r2SCAN+rVV10 with HSE06 band edges gives tetragonal BaMoO$_4$(001) covered by fluorite CaF$_2$(110) a valence band lineup (CaF$_2$ measured from BaMoO$_4$) of -1.74 eV and a conduction band lineup (CaF$_2$ measured from BaMoO$_4$) of 2.22 eV.
r2SCAN meta-GGA predicts that the amorphous-SiO$_2$/mostly crystalline HfO$_2$ interface with an oxide layer of Sr and V in a 75:25 ratio (remark: a learned potential made the glass) has a V$_{th}$ shift of -0.966 V, an increase in total thickness (Δd) of 2.756 angstrom and an energy relative to the crystalline oxide, normalised per cation of -1.080 eV.
r2SCAN meta-GGA gives the Al$_2$O$_3$/crystalline IrRu interface, interfacial oxygen 7 nm⁻² (remark: a learned potential made the glass) a Φ$_m$,vac (separated metal slab) of 6.277 eV and an unrelaxed work of adhesion of 1.387 J m-2.
r2SCAN+rVV10 gives F-43m BAs(110) on Pbam PbZrO3(100) an ideal work of separation of 0.65 J m-2, a shortest nearest-neighbour distance across the interface of 1.41 angstrom and an interface dipole Δ of 0.43 eV.
HSE06 hybrid DFT predicts that BaSnO$_3$ (barium metastannate) (Pm$\bar{3}$m, No. 221) has a calculated band gap with SOC of 2.59 eV. In experiments on it, the band gap is 2.95 eV (cubic perovskite, single crystal, optical transmission).
r2SCAN+rVV10 with HSE06 band edges gives rock-salt TbN(100) covered by orthorhombic Ba$_2$ZnBi$_2$(010) (remark: 4f levels left out) a valence band lineup (Ba$_2$ZnBi$_2$ measured from TbN) of 1.31 eV and a conduction band lineup (Ba$_2$ZnBi$_2$ measured from TbN) of 0.61 eV.
a dielectric-dependent hybrid with spin–orbit coupling gives the interface of PbZrO$_3$ with SrZrO$_3$, (001) orientation, at the in-plane lattice constant of SrZrO$_3$ a valence band lineup (PbZrO$_3$ measured from SrZrO$_3$) of 1.284 eV, a calculated E$_g$(PbZrO$_3$) of 3.606 eV and a calculated E$_g$(SrZrO$_3$) of 5.925 eV.
r2SCAN+rVV10 predicts that hexagonal MnAs(10$\bar{1}$0) grown on tetragonal Si$_3$Ge(112) [diamond structure (110)] (remark: this method failed a lab check: work of separation) has an ideal work of separation of 2.25 J m-2.
r2SCAN+rVV10 gives Ag(111) on TiO2-ended SrTiO$_3$(001) (cubic perovskite type) an equilibrium interface separation d$_{eq}$ of 2.49 angstrom.
r2SCAN+rVV10 predicts that hexagonal Ti$_2$AlC(0001) grown on hexagonal YCu$_5$(10$\bar{1}$0) has an ideal work of separation of 3.62 J m-2, a shortest nearest-neighbour distance across the interface of 2.32 angstrom and a V$_{CPD}$ of 0.46 eV.
r2SCAN+rVV10 predicts that hexagonal Mg(10$\bar{1}$0) grown on monoclinic As$_2$Te$_3$(100) has a shortest nearest-neighbour distance across the interface of 2.58 angstrom and an interface dipole Δ of -0.69 eV.
r2SCAN with HSE06 band edges predicts that the HfO$_2$/largely disordered Ba$_3$Ta interface (remark: a learned potential made the glass; doubtful) has a φ$_{Bp}$ of 4.669 eV.